Calculated properties

## Sr4PBiS (I4mm), at 1 GPa
PET-OMAD-S (machine-learned potential) results
volume per atom: 33.3 A^3/atom

## Se$_{4}$SnTi (No. 112), at 3 GPa
DFT (PBEsol) results
volume per atom: 25.2 A^3/atom

## Ru$_{3}$Ta$_{2}$Ti$_{2}$W (No. 99)
DFT (PBEsol) results
volume per atom: 15.2 A^3/atom

## S$_{2}$Sc$_{3}$Si (No. 71), +0.5% biaxial strain in the (001) plane
r²SCAN+D3(BJ) results
volume per atom: 18.5 A^3/atom

## BiTiZr (No. 129)
PET-OMat-S (machine-learned potential) results
volume per atom: 23.1 A^3/atom

## Zr2SnS6 (P-3m1), -2.4% biaxial strain in the (0001) plane
PET-MAD-S 1.6+D3(BJ) (machine-learned potential) results
volume per atom: 22.0 A^3/atom

## CoPd4Ni8 (C2/m)
EAM (force field) results
volume per atom: 12.3 A^3/atom

## PdRu6Sn4 (P3m1), at 9 GPa
MACE-MPA-0 (machine-learned potential) results
volume per atom: 16.3 A^3/atom

## NbW3Se7Te (P3m1)
rVV10 results
volume per atom: 22.3 A^3/atom

## MgPb$_{3}$S$_{3}$Se (No. 160), +1.5% biaxial strain in the (0001) plane
PET-MAD-S 1.6 (machine-learned potential) results
volume per atom: 25.4 A^3/atom

## HgI (No. 139), -2% biaxial strain in the (001) plane
vdW-DF-cx results
remark: doubtful: it relaxed to a cell whose proportions differ from the given one's by over 8%
volume per atom: 32.3 A^3/atom
experiment: unstrained HgI (I4/mmm): volume = 35.39 Å³/atom (diffraction)

## WMoO6 (R3m), -0.5% biaxial strain in the (0001) plane
DFT (r2SCAN) results
volume per atom: 14.1 A^3/atom

## TiHfCN (P4/mmm)
DFT (LDA) results
volume per atom: 10.6 A^3/atom

## TiNb (Pmm2)
DFT (PBEsol) results
volume per atom: 16.9 A^3/atom

## ramsdellite TiO2 (Pnma), -1.5% uniaxial strain along [010]
GFN1-xTB (tight binding) results
volume per atom: 9.8 A^3/atom
experiment: unstrained TiO2 (Pnma): volume = 11.43 Å³/atom (diffraction)

## Cu$_{3}$Pt$_{4}$Sn (No. 139)
SG4 results
volume per atom: 14.2 A^3/atom